{"formula": "Mo3S2Se6W", "sg": "Cm", "xc": "HSE06@PBE", "computed widest gap near the Fermi level [eV]": 1.325, "computed gap between filled and empty levels [eV]": 1.325}
{"formula": "GeLiTl", "sg": "P63mc", "case": "(10-10) surface, 7.8 Å film", "xc": "PBEsol", "surface energy [J/m²]": 0.49}
{"formula": "InNi2Sc2", "sg": "P4/mbm", "xc": "PBEsol", "remark": "doubtful: the average over energy may be far from the value at the Fermi level itself, and can even change the other way", "density of states within about 0.4 eV of the Fermi level [states/eV per atom]": 0.735}
{"formula": "Al3As2P", "sg": "P3m1", "case": "(11-20) surface, 6.0 Å film", "xc": "optB88-vdW", "electron affinity [eV]": 5.19}
{"formula": "Ge2Si3", "sg": "C2/m", "case": "neutral Ge vacancy (next to 1 Ge and 3 Si), 30-atom cell", "xc": "HSE03", "remark": "doubtful", "net spin moment of the cell [μB]": 0.500, "largest spin moment on one atom [μB]": 0.112}
{"formula": "AgCl4In", "sg": "C2/m", "case": "freestanding sheet, 1 layer", "xc": "PW91", "ionization potential [eV]": 6.47}
{"formula": "Ge6S3Se2Te", "sg": "P3m1", "xc": "PBE", "remark": "doubtful: it includes the strain energy of another functional's geometry", "energy of formation [eV per atom]": -0.19}
{"formula": "alpha-magnesium chloride", "xc": "PBE+D3(BJ)", "computed band gap [eV]": 5.58, "measured": "band gap 7.5 eV (estimated from Cl K X-ray emission and absorption spectra)"}
{"formula": "B2CoFe", "sg": "Amm2", "case": "(010) surface, 4.3 Å film", "xc": "PBE", "mean distance to the nearest neighbour [Å]": 1.933, "distance between the film's outermost nuclei [Å]": 2.831, "shortest distance between two atoms [Å]": 1.769}
{"formula": "AlB2N2P", "sg": "Imm2", "case": "neutral phosphorus vacancy (V_{P}), 30-atom cell", "xc": "PBE", "density of states within about 0.4 eV of the Fermi level [states/eV per atom]": 0.120}
{"formula": "HInO2", "sg": "Pmn21", "case": "(100) surface, 8.2 Å film", "xc": "HSE06@PBE", "computed smallest direct gap [eV]": 3.187, "measured": "HInO2 (Pmn21): optical gap 3.7 eV (at an unstated temperature, by diffuse reflectance, on a powder)"}
{"formula": "AgAs2Mn2Pd", "sg": "P-4m2", "xc": "PBEsol", "remark": "not the ground state", "density of states within about 0.2 eV of the Fermi level [states/eV per atom]": 0.621, "spin polarisation near the Fermi level [%]": -37.90, "largest spin moment on one atom [μB]": 3.643}
{"formula": "AuCuSb2", "sg": "P-3m1", "case": "(10-10) surface, 14.9 Å film", "xc": "PBEsol", "mean distance to the nearest neighbour [Å]": 2.641, "distance between the film's outermost nuclei [Å]": 13.38, "shortest distance between two atoms [Å]": 2.595}
{"formula": "SrAl2Si2", "sg": "P-3m1", "case": "(10-11) surface, 9.8 Å film", "xc": "PBE", "work function [eV]": 4.17}
{"formula": "Li3NbTe4", "sg": "P-43m", "xc": "PBEsol", "mean electron mass [electron masses]": 1.24}
{"formula": "HfO8TiZr2", "sg": "C222", "case": "nitrogen at the oxygen position (N_{O}) (next to 1 Hf and 2 Zr), 12.5% N", "xc": "PBE0", "remark": "doubtful", "computed widest gap near the Fermi level [eV]": 2.884}
{"formula": "ruthenium (Ru)", "case": "film with its surfaces parallel to the (0001) planes, about 8 Å thick, with Fe for the outermost Ru", "xc": "vdW-DF-cx", "net moment [μB per atom]": 1.12}
{"formula": "ordered Ta0.5Nb0.5N", "sg": "P-6m2", "xc": "PBEsol", "remark": "without LO-TO splitting", "top optical phonon [cm⁻¹]": 665}
{"formula": "α-tantalum", "xc": "EAM (force field)", "shear modulus (Hill average) [GPa]": 68.18, "Young's modulus (Hill average) [GPa]": 182.9, "elastic constant C11 [GPa]": 261.0, "elastic constant C12 [GPa]": 158.1, "elastic constant C44 [GPa]": 82.33, "Poisson's ratio (Hill average)": 0.342, "measured": "shear modulus 69.2 GPa (bcc), Young's modulus 186 GPa (body-centered cubic, 298 K), C11 267 GPa (bcc, single crystal, 298 K), C12 154.5 GPa (bcc, 298 K), C44 82.6 GPa (single crystal), Poisson's ratio 0.338 (298 K)"}
{"formula": "HgZn2SeTe2", "sg": "Imm2", "xc": "PET-MAD-S 1.6 (machine-learned potential)", "remark": "without LO-TO splitting", "top optical phonon [cm⁻¹]": 195}
{"formula": "As2Ga3P", "sg": "Imm2", "case": "neutral arsenic on the gallium site (As_{Ga}) (next to 2 As and 2 P), 30-atom cell", "xc": "PBE0@PBE", "computed widest gap near the Fermi level [eV]": 1.445, "computed gap between filled and empty levels [eV]": 1.445}
{"formula": "ordered AlP0.5As0.5", "sg": "P3m1", "case": "(11-20) surface, 5.9 Å film", "xc": "HSE06", "ionization potential [eV]": 6.03}
{"formula": "zinc-blende AlAs", "sg": "F-43m", "case": "(110) surface, 4.1 Å film", "xc": "PBE+D3(BJ)", "computed smallest direct gap [eV]": 2.080, "measured": "bulk AlAs (F-43m): smallest direct gap 3.13 eV"}
{"formula": "CNNbTa", "sg": "R3m", "case": "(11-20) surface, 9.4 Å film", "xc": "PBEsol", "mean distance to the nearest neighbour [Å]": 2.101, "distance between the film's outermost nuclei [Å]": 7.791, "shortest distance between two atoms [Å]": 2.031}
{"formula": "ordered GaSe0.5S0.5", "sg": "P-3m1", "case": "freestanding sheet, 4 layers", "xc": "PBE+D3(BJ)", "electron affinity [eV]": 3.87}
{"formula": "Al2BInP4", "sg": "P3m1", "case": "(11-20) surface, 5.6 Å film", "xc": "PBEsol+D3", "ionization potential [eV]": 5.09}
{"formula": "Mo3S5Se3W", "sg": "Cm", "case": "neutral selenium on the sulfur site (Se_{S}) (site 4 of 5), 24-atom cell", "xc": "HSE06@PBE", "computed widest gap near the Fermi level [eV]": 1.214, "computed gap between filled and empty levels [eV]": 1.214}
{"formula": "K4P2Zn", "sg": "R-3m", "case": "neutral zinc on the phosphorus site (Zn_{P}), 28-atom cell", "xc": "r2SCAN", "net spin moment of the cell [μB]": 1, "largest spin moment on one atom [μB]": 0.070}
{"formula": "D019 Ni3Sn", "case": "(0001) surface, 8.5 Å film", "xc": "PBE", "surface energy [J/m²]": 1.36}
{"formula": "tetradymite-type Sb2SeTe2", "case": "freestanding sheet, 2 layers", "xc": "LDA", "electron affinity [eV]": 4.64}
{"formula": "CsScF4", "sg": "I-4m2", "case": "(100) surface, 4.1 Å film", "xc": "PBE", "ionization potential [eV]": 7.75}
{"formula": "O6Sr2TiZr", "sg": "I4/m", "xc": "PBEsol", "mean electronic relative permittivity": 5.384, "long-wavelength refractive index (mean over directions)": 2.320, "birefringence (extraordinary less ordinary index)": 0.019}